DFT results

At the TM level, WC-type niobium mononitride (at 5 gigapascals) shows a volume of 11 Å³ per atom. In experiments on NbN (P-6m2) at ambient pressure, the volume is 10.44 Å³/atom (diffraction).